Computed values

[LDA] HfSn2S6 in #12, freestanding sheet, 2 layers thick: EA = 6.0 eV
[HSE06@PBE] ordered SnS1.5Se0.5 in #6, freestanding sheet, 2 layers thick: EA = 5.0 eV
[HSEsol] WSSe in #164, freestanding sheet, 2 layers thick: EA = 4.2 eV
[PBE] Cu2WP2Cl2, point defect Nb_W in a sheet, 1 of 4 replaced (remark: doubtful): EA = 4.2 eV
[HSE06@PBE] galena (PbS), (001)-oriented surface, thickness t = 14.7 Å: EA = 3.4 eV; vs observed: PbS (Fm-3m): electron affinity = 4.6 eV (300 K)
[PBEsol] Cd5SeTe4 in R3m, (11-20) surface, 9.1 Å film: EA = 4.0 eV
[PBE0@PBE] B2 KCl in Pm-3m, (110) surface, 10.6 Å film: EA = 0.7 eV; vs observed: KCl (Fm-3m): electron affinity = 0.6 eV (published photoelectric threshold minus luminescence-excitation gap)
[RPBE] HfZr2Se6, point defect S_Se in a sheet, 1 of 24 replaced: EA = 5.0 eV